Calculated properties

wurtzite beryllium selenide [P6_3mc, no. 186] by r²SCAN+rVV10 -> atomic volume 17.2 A^3/atom
Ag2Mg4Sr [P4_2/mnm, no. 136] by r²SCAN+rVV10 -> atomic volume 23.5 A^3/atom
Ag2Pd7 [P-31m, no. 162] by r²SCAN+rVV10 -> atomic volume 15.2 A^3/atom
TlHo3C [Pm-3m, no. 221] by r²SCAN+rVV10 -> atomic volume 22.7 A^3/atom
SrAu2Bi4 [P42/mnm] by r²SCAN+rVV10 -> atomic volume 28.8 A^3/atom
potassium tetrafluorozincate (K2ZnF4) [I4/mmm, no. 139] by r²SCAN+rVV10 -> atomic volume 15.0 A^3/atom; vs lab value: volume = 15.42 Å³/atom (diffraction)
Zr6Li2BCl15 [I4/mmm, no. 139] by r²SCAN+rVV10 -> atomic volume 21.7 A^3/atom
Mn2PmO6 [P-31m, no. 162] by r²SCAN -> atomic volume 11.7 A^3/atom
M-type LuTaO4 [C2/c] by r²SCAN -> atomic volume 11.8 A^3/atom; vs lab value: LuTaO4 (P2/c): volume = 11.92 Å³/atom (diffraction)
SrSbF5 [Pbcm] by r²SCAN+rVV10 -> atomic volume 15.1 A^3/atom; vs lab value: volume = 15.55 Å³/atom (diffraction)
UCsSbO6 [Imma, no. 74] by r²SCAN -> atomic volume 17.3 A^3/atom
SnAl2O5 [Cmcm, no. 63] by r²SCAN0 -> atomic volume 10.7 A^3/atom
Ir16Si15P [Cm, no. 8] by r²SCAN -> atomic volume 14.2 A^3/atom
Ta3Te4S2 [C2/m, no. 12] by r²SCAN+D4 -> atomic volume 25.4 A^3/atom
In2Ba4Te2S5 [P4/mbm, no. 127] by r²SCAN -> atomic volume 30.5 A^3/atom
spinel cobalt ferrite [Fd-3m, no. 227] by r²SCAN+U -> atomic volume 10.8 A^3/atom
Ag8Zn3Sc4TiF28 [Pm] by r²SCAN -> atomic volume 14.2 A^3/atom
gold(II) sulfate (AuSO4) [Pbca, no. 61] by r²SCAN+rVV10 -> atomic volume 14.4 A^3/atom; vs lab value: volume = 14.71 Å³/atom (diffraction)
Ca2TmGaSe5 [Cmc21] by r²SCAN+rVV10 -> atomic volume 24.5 A^3/atom
olivine-type Mg2SiS4 [Pnma] by r²SCAN -> atomic volume 20.0 A^3/atom
HeHf36 [P-6m2], no spin by r²SCAN -> atomic volume 21.9 A^3/atom
IrZrSb [F-43m, no. 216] by r²SCAN -> atomic volume 21.1 A^3/atom
La4O4Se3 [Amm2] by HSEsol -> atomic volume 20.5 A^3/atom; vs lab value: volume = 21.19 Å³/atom (diffraction)
Zn4Ti [I4/m, no. 87], treated as non-magnetic by r²SCAN -> atomic volume 14.7 A^3/atom
Sc12Co6In [Im-3] by r²SCAN -> atomic volume 19.1 A^3/atom
tetragonal triiron boride [I-4, no. 82] by r²SCAN -> atomic volume 9.8 A^3/atom
MoTaBC [Cmcm, no. 63] by r²SCAN -> atomic volume 10.7 A^3/atom
Zn2Ca2Te [P-6m2, no. 187], treated as non-magnetic by r²SCAN -> atomic volume 26.6 A^3/atom
WTi4C5 [R-3m, no. 166] by r²SCAN -> atomic volume 10.2 A^3/atom
ZrHf14MnO32 [P1, no. 1] by r²SCAN -> atomic volume 11.4 A^3/atom
Al5FeMn4 [P4/mmm, no. 123] by r²SCAN -> atomic volume 13.7 A^3/atom
LiSi3P3 [Pbam, no. 55] by r²SCAN -> atomic volume 19.6 A^3/atom